DFT results

compound  space group  case  theory  remark  ω_max(Γ) [cm⁻¹]  observed
CdSbP  C2  +1.5% uniaxial strain along [100]  B3LYP  without LO-TO splitting  407  -
hcp Ru  P63/mmc  +3% uniaxial strain along [11-20]  rev-vdW-DF2  without LO-TO splitting  259  -
Zr2Ag3Ge  Pmm2  -  PBEsol  without LO-TO splitting  218  -
orthorhombic BiBa2KO5  Immm, orthorhombic  -1% isotropic strain within the (010) plane  PBEsol  without LO-TO splitting  574  -
wurtzite-derived zinc silicon nitride  -  +1% isotropic strain within the (001) plane  r2SCAN  without LO-TO splitting  937  -
tetragonal Ga2ZnMgSr  I-4m2, tetragonal  pressurized to 4 GPa  HISS  without LO-TO splitting  268  -
tetragonal scheelite BiVO4  I41/a  -  HSE06  without LO-TO splitting  857  BiVO4 (C2/c): highest zone-centre phonon 831 cm⁻¹ (295 K, Raman scattering)
PbVO2H  P4/mmm  -  SOGGA  not the ground state; doubtful; without LO-TO splitting  1054  -
cubic InZnAg  F-43m, cubic  -  PET-OMAD-S (machine-learned potential)  without LO-TO splitting  154  -
HfPd2Zn  P63/mmc  -  PBEsol  without LO-TO splitting  229  -
trigonal ordered Zr0.5Ti0.5SeTe  P3m1, trigonal  +0.5% strain applied along the [11-20] axis  rVV10  without LO-TO splitting  260  -
trigonal TaZrSe2Te2  P3m1, trigonal  -  rVV10  without LO-TO splitting  247  -
orthorhombic ordered MgZn0.5Cd0.5PtO4  Imm2, orthorhombic  -  PBE0  without LO-TO splitting  700  -
rhombohedral ordered Mg0.75Cd0.25Te0.25S0.75  R3m, rhombohedral  +0.5% strain applied along the [11-20] axis  PBEsol  without LO-TO splitting  319  -
monoclinic ordered CuIn0.5Ga0.5O2  P2/m, monoclinic  -  LDA  without LO-TO splitting  713  -
zinc blende Si0.5Ge0.5  -  -  SevenNet-l3i5 (machine-learned potential)  without LO-TO splitting  337  Si0.5Ge0.5 (diamond-type random alloy, Fd-3m): highest zone-centre phonon 490 cm⁻¹ (film, 300 K, Raman scattering)
orthorhombic perovskite lanthanum indate  -  -  PBEsol  without LO-TO splitting  589  -
tetragonal ordered MgS0.5Te0.5  I-42d, tetragonal  pressurized to 2 GPa  r2SCAN  without LO-TO splitting  357  -
BaPbCdO2Br2  Cm  -  SevenNet-l3i5 (machine-learned potential)  without LO-TO splitting  476  -
tetragonal Pd3IrSc4  P4/mmm, tetragonal  -  MACE-MPA-0 (machine-learned potential)  without LO-TO splitting  246  -
rhombohedral NbS2 (niobium disulfide)  R-3m, rhombohedral  pressurized to 0.5 GPa  GFN1-xTB (tight binding)  without LO-TO splitting  359  NbS2 (3-layer polytype, R3m) at ambient pressure: highest zone-centre phonon 450 cm⁻¹ (Raman spectroscopy)
L12 titanium trialuminide  -  under +3% shear between [110] and [001]  EAM (force field)  without LO-TO splitting  405  -
tetragonal ZnRh2TiLa  I-4m2, tetragonal  in the unit cell of LaTiPt2Zn  r2SCAN  without LO-TO splitting  233  -
tetragonal potassium niobate  -  +2% strain applied along the [001] axis  HSE06  without LO-TO splitting  698  unstrained KNbO3 (orthorhombic perovskite, Amm2): highest zone-centre phonon 601 cm⁻¹ (ceramic, Raman)
orthorhombic In3As2Sb  Cmc21, orthorhombic  -  PET-OMAD-S (machine-learned potential)  without LO-TO splitting  212  -
cubic Ni3Si (trinickel silicide)  Fm-3m, cubic  -  HSE06  without LO-TO splitting  308  -
tetragonal CdPt2Ru  P4/mmm, tetragonal  -  PBEsol  without LO-TO splitting  216  -
weberite strontium pyroantimonate  -  -0.8% isotropic strain within the (001) plane  r2SCAN  without LO-TO splitting  790  -
trigonal RuWN2  P3m1, trigonal  -  HSE06  doubtful: it relaxed to a cell whose proportions differ from the given one's by over 8%; without LO-TO splitting  777  -
trigonal AgAlS2 (silver aluminum sulfide)  P3m1, trigonal  -  PBEsol  without LO-TO splitting  445  -
monoclinic SiC (silicon carbide)  C2/m, monoclinic  uniaxial [100] strain of -3.6%, laterally clamped  GFN1-xTB (tight binding)  without LO-TO splitting  925  unstrained SiC (3-layer polytype, F-43m): highest zone-centre phonon 795 cm⁻¹ (Raman)
tetragonal Cu2TaTiGe4  P4mm, tetragonal  -  PBEsol  without LO-TO splitting  272  -